DFT results

- MnFe3Pd4 (I4/mmm): PET-OMat-S (machine-learned potential) elastic constant C<sub>44</sub> 87.57 GPa, Poisson's ratio (Hill) 0.321, v<sub>L</sub> (polycrystal) 4.905 km/s, speed of sound (shear waves, polycrystal) 2.517 km/s, θ<sub>D</sub> from the mean sound velocity 347.4 K
- trigonal Ga<sub>3</sub>P<sub>2</sub>As (No. 156), using the In<sub>3</sub>P<sub>2</sub>As cell parameters: MACE-MPA-0 (machine-learned potential) elastic constant C<sub>44</sub> 25.62 GPa, Poisson's ratio (Hill) -0.021, v<sub>L</sub> (polycrystal) 3.934 km/s, speed of sound (shear waves, polycrystal) 2.809 km/s, θ<sub>D</sub> from the mean sound velocity 299.5 K
- rhombohedral In<sub>2</sub>GaAlO<sub>6</sub> (No. 146): SevenNet-0 (machine-learned potential) elastic constant C<sub>44</sub> 62.34 GPa, Poisson's ratio (Hill) 0.324, v<sub>L</sub> (polycrystal) 6.523 km/s, speed of sound (shear waves, polycrystal) 3.329 km/s, θ<sub>D</sub> from the mean sound velocity 495.8 K
- rhombohedral LaBiFe<sub>2</sub>O<sub>6</sub> (No. 146): MACE-MPA-0 (machine-learned potential) elastic constant C<sub>44</sub> 53.62 GPa
- rhombohedral SnTe (No. 160): DFT-PBEsol elastic constant C<sub>44</sub> 50.70 GPa, Poisson's ratio (Hill) 0.231, v<sub>L</sub> (polycrystal) 3.659 km/s, speed of sound (shear waves, polycrystal) 2.165 km/s, θ<sub>D</sub> from the mean sound velocity 227.1 K; vs experimental value: SnTe (Fm-3m): Poisson's ratio 0.267 (isotropic average of measured elastic constants), longitudinal speed of sound 3250 m/s (ultrasonic pulse echo), transverse speed of sound 1838 m/s; SnTe (rock salt, Fm-3m): Debye temperature 150 K (300 K)
- trigonal ScIn<sub>2</sub>Ga<sub>3</sub>N<sub>6</sub> (No. 157): MACE-MPA-0 (machine-learned potential) elastic constant C<sub>44</sub> 42.52 GPa, Poisson's ratio (Hill) 0.293, v<sub>L</sub> (polycrystal) 5.645 km/s, speed of sound (shear waves, polycrystal) 3.053 km/s, θ<sub>D</sub> from the mean sound velocity 425.4 K
- CsCl-type AgMg: DFT-PBE elastic constant C<sub>44</sub> 49.05 GPa; vs experimental value: C44 48 GPa (B2, single crystal, 298 K)
- rhombohedral Fe<sub>3</sub>Co<sub>4</sub> (No. 166): MEAM (force field) elastic constant C<sub>44</sub> 100.7 GPa
- tetragonal Nb<sub>4</sub>Ag (No. 139): SevenNet-l3i5 (machine-learned potential) (remark: doubtful: it relaxed to a cell whose proportions differ from the given one's by over 8%) elastic constant C<sub>44</sub> 49.82 GPa
- fcc Ca: DFT-PBEsol elastic constant C<sub>44</sub> 13.69 GPa, Poisson's ratio (Hill) 0.305, v<sub>L</sub> (polycrystal) 4.192 km/s, speed of sound (shear waves, polycrystal) 2.219 km/s, θ<sub>D</sub> from the mean sound velocity 214.8 K; vs experimental value: C44 14 GPa (single crystal), Poisson's ratio 0.31 (fcc, polycrystal, derived from measured elastic moduli), longitudinal speed of sound 4180 m/s (fcc (A1), 348 K), transverse speed of sound 2.49 km/s, Debye temperature 230 K (fcc)
- hexagonal ordered Ta<sub>0.5</sub>Nb<sub>0.5</sub>P (No. 174): PET-OMat-S (machine-learned potential) elastic constant C<sub>44</sub> 65.41 GPa, Poisson's ratio (Hill) 0.409
- trigonal InNb<sub>2</sub>AsS<sub>4</sub> (No. 164): PET-OMat-S (machine-learned potential) elastic constant C<sub>44</sub> 9.61 GPa, Poisson's ratio (Hill) 0.345, v<sub>L</sub> (polycrystal) 4.479 km/s, speed of sound (shear waves, polycrystal) 2.178 km/s, θ<sub>D</sub> from the mean sound velocity 266.4 K